Calculated properties

At the DFT-HSE06 level, a (10-10) slab of Co3Si2 [P-3m1] (9.7 Å thin film) shows an E_vac − EF of 4.53 eV.
According to DFT (LDA), a sheet of HfSeTe [Pm] (2 layers) (remark: doubtful) has an E_vac − EF of 5.19 eV.
At the DFT-PBEsol level, lead incorporated on the platinum sublattice (Pb_Pt) (site 3 of 3) in CoPt3Ni4 [Cm] (1 in every 12 substituted) shows a DOS near EF (about ±0.4 eV) of 1.339 states/eV per atom, a degree of spin polarisation around EF of -49.38 %, a net spin magnetisation per cell of 20.55 Bohr magnetons and a largest single-site spin moment (m_max) of 1.891 Bohr magnetons.
According to rev-vdW-DF2, Pd3In [Pm-3m] has a DOS near EF (about ±0.4 eV) of 0.768 states/eV per atom.
According to DFT-PBEsol, Zn substituting for Ge (site 1 of 2) in Ni2Ge [P-62m] (1 in 9) has a DOS near EF (about ±0.4 eV) of 0.678 states/eV per atom.
According to DFT-HSE06, tin incorporated on the zinc sublattice (Sn_Zn) in wurtzite zinc telluride [P6_3mc] (1 in every 18 substituted) has a theoretical largest energy gap near the Fermi level of 1.137 eV and a theoretical HOMO-LUMO gap of 1.137 eV. In experiments on ZnTe (P63mc), the band gap is 2.3 eV (nanostructure, micro-photoluminescence of single nanowires at room temperature).
According to DFT-r2SCAN, a neutral vacant zinc site (Va_Zn) (12-fold site) in NiAg2Zn5 [I4/mmm] (calculated in a cell of 32 atoms) has a DOS near EF (about ±0.4 eV) of 0.262 states/eV per atom.
At the HSE06@PBE level, the (001) surface of MgHf2O5 [Cmcm] (5.2 Å film) shows a theoretical bandgap energy of 4.84 eV.
At the PBEsol+DMFT level, FeZrF6 [Fm-3m] shows a largest screened d-shell local moment in the paramagnetic phase of 3.912 Bohr magnetons and a max. instantaneous d moment of 3.924 Bohr magnetons.
At the N12 level, a (11-20) slab of Ti3AgTe6 [R-3] (13.1 Å thin film) shows a DOS near EF (about ±0.2 eV) of 0.538 states/eV per atom.
According to DFT-r2SCAN, a neutral vacant palladium site (Va_Pd) (site 2 of 4) in Ta2CrPd9 [P4/mmm] (calculated in a cell of 24 atoms) has a DOS near EF (about ±0.4 eV) of 0.480 states/eV per atom, a degree of spin polarisation around EF of 32.49 %, a net spin magnetisation per cell of 8.543 Bohr magnetons and a largest single-site spin moment (m_max) of 3.833 Bohr magnetons.
At the r2SCANh level, magnesium metavanadate (MgV2O6) [C2/m] shows a theoretical largest energy gap near the Fermi level of 3.836 eV and a theoretical HOMO-LUMO gap of 3.836 eV.
According to DFT-PBEsol, neutral argon in an interstitial position (Ar_i) in Sr4Pd5Zn3 [P-6m2] (calculated in a cell of 36 atoms) has a DOS near EF (about ±0.4 eV) of 0.378 states/eV per atom.
According to DFT-r2SCAN, ZrAg4 [I4/m] has a lattice parameter along the a axis of 6.610 Å, a lattice constant c of 4.110 Å, a mass density of 9.667 g/cc, an average nearest-neighbor distance of 2.922 Å and a minimum interatomic distance of 2.919 Å.
At the MACE-MPA-0 (machine-learned potential) level, a (11-20) slab of LiRuO3 [R3c] (10.0 Å thin film) shows a surface energy per unit area of 0.91 J/m^2.
At the DFT-r2SCAN level, HfTa2Si2 [P4/mbm] shows an elastic modulus C33 of 333.4 GPa, an elastic modulus C44 of 141.2 GPa, a Poisson's ratio from the Hill-averaged bulk and shear moduli of 0.227, a longitudinal wave speed cL in a polycrystal of 5.565 km s⁻¹, a S-wave velocity of the polycrystalline material of 3.306 km s⁻¹ and a θD^el of 430.6 K.
According to LAK, PdPt3Sn8 [Pm-3m] (remark: doubtful) has a DOS near EF (about ±0.4 eV) of 0.367 states/eV per atom.
At the DFT-r2SCAN level, a (11-20) slab of SrPtZn [P6_3/mmc] (4.3 Å thin film) shows an E_vac − EF of 2.92 eV.
According to DFT-HSE06, a slab cut parallel to the (10-10) plane of Ca3IrAl3Si2 (film thickness ~12 Å, plane indexed on the ordered lattice, Sr replacing the outermost Ca atoms) has a DOS near EF (about ±0.2 eV) of 0.460 states/eV per atom.
According to DFT-r2SCAN, a (110) slab of YSc2Ni3 [P4/mmm] (9.0 Å thin film) has a theoretical bandgap energy of 0.00 eV.
At the DFT (LDA) level, KLi2SbSe4 [I-42m] (remark: doubtful: it includes the strain energy of another functional's geometry) shows an enthalpy of formation of -0.81 eV atom⁻¹.
At the DFT-r2SCAN level, Al2GaPN2 [C2] shows a mass density of 4.449 g/cc, an average nearest-neighbor distance of 2.058 Å, an average distance from P to its 6 nearest neighbors of 2.428 Å and an average distance from N to its 6 nearest neighbors of 2.185 Å.
At the DFT-PBEsol level, a (110) slab of RhPdZnGa [F-43m] (8.5 Å thin film) shows a surface energy per unit area of 1.48 J/m^2.
According to r2SCAN+D4, InGa2Al3P6 [C2] has a theoretical minimum vertical band gap of 2.051 eV.
At the DFT-PBEsol level, a neutral Au-on-Sc antisite (site 2 of 2) in ScAuGa [P-6m2] (36-atom cell, from the pure elements) shows a defect formation enthalpy ΔHf of 2.07 eV.
At the PET-OMat-S+D3(BJ) (machine-learned potential) level, antimony incorporated on the selenium sublattice (Sb_Se) (site 2 of 6) in BiAs3Se6 [P2_1/m] (1 in every 24 substituted) shows a substitutional energy of 0.96 eV.
At the HSE12s level, the (110) surface of Sc2RuCo [Fm-3m] (4.4 Å film) shows a theoretical bandgap energy of 0.00 eV.
According to TM, BaMgCu2 [R-3m] (remark: doubtful: it includes the strain energy of another functional's geometry) has an enthalpy of formation of 0.06 eV atom⁻¹.
At the DFT-PBEsol level, an ultrathin sheet of Co2AsTe2 shows an E_vac − EF of 4.59 eV.
According to DFT-PBEsol, zinc incorporated on the gold sublattice (Zn_Au) in HfAu2Al [Fm-3m] (1 in every 16 substituted) (remark: doubtful) has a substitutional energy of 0.91 eV.
According to r2SCAN+SOC, a (11-20) slab of TaWC2 [P-6m2] (4.4 Å thin film) has an E_vac − EF of 4.35 eV.
According to DFT-PBEsol, a sheet of CoSb2O3Br2 has a largest single-site spin moment (m_max) of 2.388 Bohr magnetons.